Calculated properties

According to r²SCAN, IrCuAl6 in P-6m2 (at 2.5 GPa) has a volume of 14.9 Å3/atom.

At the MACE-MPA-0 (machine-learned potential) level, HfV in P-6m2 shows a volume of 18.0 Å3/atom.

In experiments on SiO2 (P3221), the volume is 12.58 Å³/atom (298 K, diffraction). According to rigid-ion Morse (force field), α-quartz SiO2 in P3221 has a volume of 12.7 Å3/atom.

At the PBEsol level, BiRuO3 in R3m shows a volume of 12.5 Å3/atom.

According to r²SCAN, rock-salt MgSe has a volume of 20.4 Å3/atom.

At the r²SCAN level, KIn2CP in P4mm (-1.5% biaxial strain in the (110) plane) shows a volume of 24.9 Å3/atom.

When TiRe (Pm-3m) is measured, the volume is 14.95 Å³/atom (diffraction). According to PBE, TiRe in Cmmm has a volume of 15.2 Å3/atom.

According to rev-vdW-DF2, Sn7GeO8 in Cm has a volume of 17.6 Å3/atom.